Simulation summary

Crystal & Symmetry & Functional & Remark & Cell volume per atom [Å3/atom] & lab value \\
\hline
spinel nickel chromite & Fd-3m & DFT (LDA) & - & 9.4 & volume 10.24 Å³/atom (302 K, diffraction) \\
Na5Al3F14 & P4/mnc & DFT (r2SCAN) & - & 11.4 & volume 11.63 Å³/atom (diffraction) \\
Li2WO3(TeO3) & P21/c & r2SCAN+rVV10 & - & 11.9 & volume 12.21 Å³/atom (293 K, diffraction) \\
orthorhombic palladium disulfide & Pbca & B3LYP & it relaxed far from the starting structure & 40.6 & volume 18.99 Å³/atom (diffraction) \\
tricalcium tungstate & P21/c & RPBE & - & 13.6 & volume 12.91 Å³/atom (diffraction) \\
α-tin monoxide & - & PET-MAD (a learned potential that was trained on r2SCAN), at its own relaxed structure and not DFT's & - & 18.6 & volume 17.46 Å³/atom (diffraction) \\
Ni3Ti-type ZrPd3 & - & PBE+D3 & - & 15.7 & volume 15.74 Å³/atom (diffraction) \\
NiAs-type PtSn & - & HSE06+D3 & - & 19.4 & volume 19.91 Å³/atom (diffraction) \\
manganese aluminate spinel & Fd-3m & revPBE+D3 & D3 may have made this false & 9.9 & - \\
cesium hydroxide & Cmc21 & MACE-MPA-0 (a learned potential that was trained on PBE), at its own relaxed structure and not DFT's & - & 20.4 & - \\
Ba2B10O17 & P-1 & r2SCANh & - & 10.7 & volume 10.64 Å³/atom (296 K, diffraction) \\
B2 LuIr & - & revPBE & - & 19.3 & volume 18.46 Å³/atom (diffraction) \\